Q: What does DFT-PBE give for ordered Ge0.2Si0.8C (R3m)?
A: The directionally averaged hole effective mass (harmonic mean) is 0.579 m₀.

Q: What does EAM (force field) give for AlNiCu (P3m1) (remark: doubtful: it relaxed to a cell whose proportions differ from the given one's by over 8%)?
A: The lowest ω_opt(Γ) (< 0 if imaginary) is 83.71 cm-1.

Q: What does LAK give for Ta2NbN3 (P-6)?
A: The density of states N(E) averaged over approximately E_F ± 0.2 eV is 0.082 states/eV per atom.

Q: What does SevenNet-0+D3(BJ) (machine-learned potential) give for ordered LiGa0.5Al0.5O2 (C2221)?
A: The VRH shear modulus G is 39.32 GPa and the Young's modulus (Voigt–Reuss–Hill average) is 103.2 GPa.

Q: What does DFT (LDA) give for B2 NiMn (Pm-3m)?
A: The magnetic moment per atom is 2.1 μB/atom.

Q: What does DFT-PBE give for MnCoPd3Pt3 (Pmm2) (+2.25% shear strain between [010] and [100])?
A: The average nearest-neighbor distance is 2.723 angstrom, the shortest Pd–neighbor distance in the first coordination shell is 2.723 angstrom and the distance from Pd to its farthest first-shell neighbor is 2.787 angstrom.

Task: estimate the SevenNet-0 (machine-learned potential) result for Y2O3 (P6/mmm) (started as P-62m).
Answer: relative energy E_rel (reference: P-3m1 structure) 168.3 meV/atom

Task: estimate the HSE06@PBE result for GeSi2N4 (P21/m) (at 15 GPa).
Answer: theoretical bandgap energy 5.8 eV

Q: What does DFT-PBEsol give for CrMoN2 (P3m1)?
A: The lattice constant a is 2.760 angstrom, the c lattice constant is 10.76 angstrom, the ρ is 8.229 g/cm³, the average nearest-neighbor distance is 2.066 angstrom, the shortest Mo–neighbor distance in the first coordination shell is 2.110 angstrom and the distance from Mo to its farthest first-shell neighbor is 2.188 angstrom.

Task: estimate the PBE0@PBE result for β-Si3N4 (-1% uniaxial strain along [1-100]).
Answer: theoretical minimum direct energy gap 6.646 eV
Measurements on unstrained Si3N4 (c (cubic), Fd-3m) find a band gap of 4.8 eV.

Task: estimate the HSEsol result for Mg2CrWO8 (Amm2).
Answer: theoretical bandgap energy 3.9 eV

Task: estimate the DFT-PBE result for LuBiAl2O6 (P4/mmm).
Answer: theoretical minimum direct energy gap 2.945 eV

Q: What does MACE-MPA-0 (machine-learned potential) give for AgRu (Pmma)?
A: The V/N is 16 Å^3/atom.

Q: What does DFT-PBE give for a 2D form of Hf2ZrS2Se4 (+1% biaxial strain in its plane)?
A: The theoretical bandgap energy is 0.8 eV.

Q: What does HSE06@PBE give for boehmite (HAlO2) (Cmc21)?
A: The theoretical bandgap energy is 7.2 eV.

Q: What does DFT-PBE give for a 2D form of Bi2Se2Te (+2% biaxial strain in its plane)?
A: The theoretical bandgap energy is 0.9 eV.

Q: What does DFT-PBEsol give for HfO2 (P42/nmc) (+1% uniaxial strain along [001]) (remark: without LO-TO splitting)?
A: The maximum zone-center phonon frequency (no LO-TO splitting) is 676 cm-1.
When unstrained HfO2 (monoclinic, P21/c) is measured, the highest zone-centre phonon is 774 cm⁻¹ (highest Raman-active mode, Raman spectroscopy).

Q: What does DFT-PBEsol give for BaSnHf2O6 (P4/mmm) (remark: doubtful)?
A: The electron effective mass m* is 0.83 m₀.

Q: What does rigid-ion Morse (force field) give for CaNiO2 (R-3m) (remark: doubtful: it relaxed to a cell whose proportions differ from the given one's by over 8%)?
A: The C44 is 92.23 GPa, the isotropic Poisson ratio (VRH) is 0.287, the polycrystalline P-wave velocity is 7.093 km s⁻¹, the speed of sound (shear waves, polycrystal) is 3.874 km s⁻¹ and the θ_D from the mean sound velocity is 572.9 K.

Task: estimate the DFT (LDA) result for MgGaAlSe4 (I-4) (remark: doubtful).
Answer: directionally averaged hole effective mass (harmonic mean) 0.393 m₀

Q: What does Tersoff (force field) give for 18H-SiC (P3m1) (+2% biaxial strain in the (11-20) plane)?
A: The V/N is 10 Å^3/atom.
Experiment gives unstrained SiC (24-layer polytype, R3m) a volume of 10.37 Å³/atom (diffraction).

Task: estimate the PBE+D3(BJ) result for TiZrTaNbS8 (P2/m).
Answer: ρ 4.870 g/cm³, average nearest-neighbor distance 2.457 angstrom, lattice constant a 5.910 angstrom, b 3.397 angstrom, c lattice constant 11.37 angstrom and interaxial angle β in the conventional cell 90.12 °

Q: What does GLLB-SC give for Mg2H2GeO5 (Imm2) (+4.5% shear strain between [010] and [001]) (remark: doubtful: the cell may not be fully relaxed)?
A: The theoretical minimum direct energy gap is 7.432 eV.

Q: What does DFT (r2SCAN) give for LaYCO (R3m) (remark: doubtful: it includes the strain energy of another functional's geometry)?
A: The heat of formation is -1.8 eV/atom.

Q: What does DFT-PBE give for CaTiCd4Sb4 (P2/m) (+1.2% uniaxial strain along [010])?
A: The density of states N(E) averaged over approximately E_F ± 0.2 eV is 0.390 states/eV per atom, the spin polarization near the Fermi level is 73.30 % and the maximum atom-resolved spin moment is 1.810 Bohr magnetons.

Task: estimate the PET-OMAD-S (machine-learned potential) result for Hf2Mo3N5 (R-3m).
Answer: heat of formation -0.9 eV/atom

Task: estimate the DFT-PBE result for GeSb2Se2Te2 (R-3m).
Answer: V/N 28 Å^3/atom

Task: estimate the PET-OMat-S (machine-learned potential) result for NbMoCo2 (Cmmm).
Answer: V/N 14 Å^3/atom

Q: What does r2SCAN+D3(BJ)-ATM give for NbO2 (P63/mmc)?
A: The V/N is 12 Å^3/atom.
Experimentally, NbO2 (I41/a) has a volume of 11.69 Å³/atom (diffraction).

Task: estimate the DFT-PBEsol result for KNbO3 (Pm-3m) (+1.5% biaxial strain in the (001) plane).
Answer: V/N 13 Å^3/atom
Experiment gives unstrained KNbO3 (P4mm) a volume of 12.98 Å³/atom (diffraction).

Q: What does DFT (LDA) give for ZrTe2 (P-3m1) (at 6 GPa)?
A: The V/N is 25 Å^3/atom.

Task: estimate the PET-OMat-S (machine-learned potential) result for L12 Ni3Pd (Pm-3m).
Answer: lowest ω_opt(Γ) (< 0 if imaginary) 164.0 cm-1